Calculated properties

Formula & Symmetry & System & Theory & Remark & Calculated E_g [eV] & lab value \\
\hline
laitakarite (Bi4Se3) & R-3m & biaxial ε_∥ = +1%, (0001) plane & LDA & - & 0.00 & - \\
Lu2Pd2PBiO2 & P4mm & - & r2SCAN+D3(BJ)-ATM & - & 0.00 & - \\
B2AsSb & R3m & ε = +3% along [1-100], all other strain components zero & PBEsol & - & 0.46 & - \\
GeAs2Te4 & R-3m & biaxial ε_∥ = +2.4%, (0001) plane & r2SCAN+rVV10 & doubtful: the gap is so narrow that the bands may be crossed or inverted & 0.12 & - \\
GaTaO4 & Cmmm & +1% uniaxial strain along [100] & HSE06 & - & 3.52 & unstrained GaTaO4 (P2/c): band gap 4.61 eV (powder, diffuse reflectance) \\
InAlP2 & I-42d & +3% biaxial strain in the (001) plane, other dimensions held & HISS+SOC & - & 2.49 & In0.5Al0.5P (zincblende random alloy, F-43m): smallest direct gap 2.6 eV (film, low-temperature optical absorption) \\
AgIrS2 & R3m & - & evGW0@PBEsol & - & 0.64 & - \\
TaAs & I4_1md & P = 8 GPa & HSEsol & - & 0.00 & - \\
H8N2IBr & P4mm & - & HSE06+D3 & - & 4.92 & - \\
PtCoGeSi & Pmn2_1 & - & PBEsol & - & 0.00 & - \\
Cu3Si2 & C2/m & at the lattice parameters of Cu3Ga2 & HISS+SOC & - & 0.00 & - \\
Rh5Al & P4/mmm & - & HSE06 & - & 0.00 & - \\
TiNb2Al9 & Fmmm & at 7.5 GPa & r2SCAN & - & 0.00 & - \\
tetragonal SrMoO4 & - & - & GW (G0W0 from r2SCAN) & - & 6.05 & - \\
AuSn & Pnma & - & HISS & - & 0.00 & AuSn (B8_1, P63/mmc): band gap 0 eV (a metal, no gap) \\
RbGaPH & P6_3mc & at the lattice parameters of RbAlPH & HSE06 & - & 2.58 & - \\
BiMoN3 & Cmcm & biaxial ε_∥ = -2%, (001) plane & mBJ & - & 0.70 & - \\
BaCu2As2 & P4/nmm & - & HSE03 & - & 0.00 & - \\
Ta2PdSi2 & Immm & - & MS1 & - & 0.00 & - \\
LaScSbTe & R3m & at the lattice parameters of LaYSbTe & HSE06 & - & 0.00 & - \\
Ga5NP4 & I-4 & - & HSE06 & - & 2.35 & - \\
AuInS2 & R-3m & +1% strain applied along the [0001] axis & r2SCAN & - & 1.18 & - \\
ScNaSSe & R3m & on the lattice of ScAgSSe & HSE06 & - & 2.72 & - \\
tetragonal ZnP2 & - & under +3% shear between [001] and [100] & HSE06 & - & 2.18 & unstrained ZnP2 (P43212): band gap 2.1 eV (single crystal, indirect gap) \\